MoVZr (P3m1, No. 156); PBEsol; electronic DOS in a window of about ±0.2 eV centered on the Fermi energy: 1.176 states/eV per atom; average Fermi velocity: 3.226 10⁵ m/s; GH: 35.17 GPa; modulus of elasticity (Hill average): 98.51 GPa; elastic stiffness c11: 207.0 GPa; elastic stiffness c12: 174.7 GPa
F6RhSr (R-3, No. 148); PBEsol (remark: doubtful: two programs disagree under PBEsol); volume per atom: 16.7 Å³ per atom
AgAu2In3 (R3m, No. 160); PET-OMAD-S (machine-learned potential) (remark: without LO-TO splitting); highest optical phonon frequency at Γ: 149 1/cm
AsCuNa2S4 (I-42m, No. 121); r²SCAN+D3(BJ); calculated minimum vertical band gap: 1.175 eV
Ba2TeO (P4/mmm); SCAN (remark: doubtful: it includes the strain energy of another functional's geometry); mixing enthalpy with respect to Fm-3m BaO and Fm-3m BaTe: 565.7 meV/atom
FeSi-type manganese silicide; PBEsol+DMFT; largest persistent d-electron local moment in the paramagnet: 0.798 μB; instantaneous d-shell moment (maximum over sites): 2.035 μB; ratio of the quasiparticle effective mass to the band mass: 1.981
GeO4Si (Cmmm, No. 65), (010) biaxial strain, ε = -0.8%; MACE-MPA-0 (machine-learned potential); volume per atom: 8.7 Å³ per atom
Ge3Pt4Si5 (P-43m, No. 215); SevenNet-l3i5 (machine-learned potential); GH: 13.43 GPa; modulus of elasticity (Hill average): 39.07 GPa; highest phonon frequency at q = 0 for the cell used in the calculation: 311.6 1/cm; mixing enthalpy with respect to Fm-3m PtSi2 and Fm-3m PtGe2: 15.53 meV/atom; Poisson's ratio (Hill): 0.455; longitudinal wave speed cL in a polycrystal: 4.162 km/s
ScAgCuGa (F-43m); vdW-DF-cx; electronic DOS in a window of about ±0.2 eV centered on the Fermi energy: 0.358 states/eV per atom; average Fermi velocity: 6.111 10⁵ m/s
HfSe2Te2Zr (Cm, No. 8), (100) biaxial strain, ε = -3%; r²SCAN+D3(BJ); longest Zr–X distance (X = first-shell neighbor): 2.885 Å; lattice strain Δd/d0 of the (100) planes: 1.475 %
BrH3Sr2 (P-3m1, No. 164); PBEsol; highest phonon frequency at q = 0 for the cell used in the calculation: 1036 1/cm
BaLuTe2 (P4/mmm), on the lattice of BaLaTe2; r2SCAN; electronic DOS in a window of about ±0.2 eV centered on the Fermi energy: 0.594 states/eV per atom; average Fermi velocity: 5.340 10⁵ m/s; free-carrier plasma energy averaged over all directions: 3.667 eV; ωp (basal plane): 3.696 eV; free-carrier plasma energy in the c direction: 3.607 eV; ρ0λ averaged over transport directions: 21.72 10⁻¹⁶ Ω m²
MoNb2Ru3 (P4/mmm); HSEsol; electronic DOS in a window of about ±0.2 eV centered on the Fermi energy: 0.949 states/eV per atom
CuIn3Ni (P3m1, No. 156); TM; enthalpy of formation: -0.12 eV per atom
CsRbAuI (F-43m); PET-MAD-S 1.6+D3(BJ) (machine-learned potential); volume per atom: 40.9 Å³ per atom
MoPt2Ni (P4/mmm); PBEsol+DMFT; calculated electronic band gap: 0.00 eV
Ir3Mg2Sb (P-3m1, No. 164); PBEsol; GH: 58.62 GPa; modulus of elasticity (Hill average): 158.8 GPa; elastic stiffness c11: 293.6 GPa; elastic stiffness c12: 133.8 GPa; elastic stiffness c13: 112.5 GPa; elastic stiffness c33: 336.7 GPa
hexagonal iron monogermanide, (10-10) biaxial strain, ε = +3%; HSE06; calculated electronic band gap: 0.00 eV; vs experimental value: unstrained FeGe (hexagonal kagome (CoSn type), P6/mmm): band gap = 0 eV (metallic, no gap)
MgNi2Ti (Fm-3m, No. 225); EAM (force field); volume per atom: 15.6 Å³ per atom
Cs2O8S2Sr (R-3m, No. 166); LDA; volume per atom: 15.3 Å³ per atom
hexagonal Ni3Sn, ε_[1-100] = -1.2%, uniaxial; PBEsol; electronic DOS in a window of about ±0.2 eV centered on the Fermi energy: 0.585 states/eV per atom; elastic strain energy: 1.306 meV/atom; longitudinal stress in uniaxial tension (+) or compression (−): -2.810 GPa
In2AlGaSe4 (C2); r2SCAN; volume per atom: 29.1 Å³ per atom
SrBi2SnO6 (R3), at 4 GPa; mTASK; calculated minimum vertical band gap: 4.414 eV
CsF5Pb2 (I4/mmm, No. 139); WC; enthalpy of formation: -2.53 eV per atom
CoFeMn2 (Pmm2, No. 25), at a pressure of 4 GPa; HSE06; lowest ω_opt(Γ) (< 0 if imaginary): 166.1 1/cm
W2VSe4Te2 (P3m1); r2SCAN; net magnetic moment μ: 0.11 μ_B/atom
Au2Zr (I4/mmm, No. 139); HSE06; electronic DOS in a window of about ±0.2 eV centered on the Fermi energy: 0.335 states/eV per atom; average Fermi velocity: 2.525 10⁵ m/s
Ga2P3ScZr6 (C2/m, No. 12); PBEsol; electronic DOS in a window of about ±0.4 eV centered on the Fermi energy: 0.782 states/eV per atom; GH: 32.98 GPa; modulus of elasticity (Hill average): 89.28 GPa; Poisson's ratio (Hill): 0.353; longitudinal wave speed cL in a polycrystal: 5.017 km/s; polycrystalline shear wave velocity: 2.388 km/s
YVO4 (I41/amd), +1.5% uniaxial strain along [001], other dimensions held; PET-OMAD-S (machine-learned potential); elastic strain energy: 2.715 meV/atom; longitudinal stress in uniaxial tension (+) or compression (−): 4.298 GPa
AgBiCu (P63mc, No. 186); r2SCAN; lowest ω_opt(Γ) (< 0 if imaginary): 39.98 1/cm
MgPb4S2SeTe2 (C2/m, No. 12); PET-OMAD-S (machine-learned potential); enthalpy of formation: -0.57 eV per atom
Cu3TaSe4 (P-43m); PBEsol; volume per atom: 21.2 Å³ per atom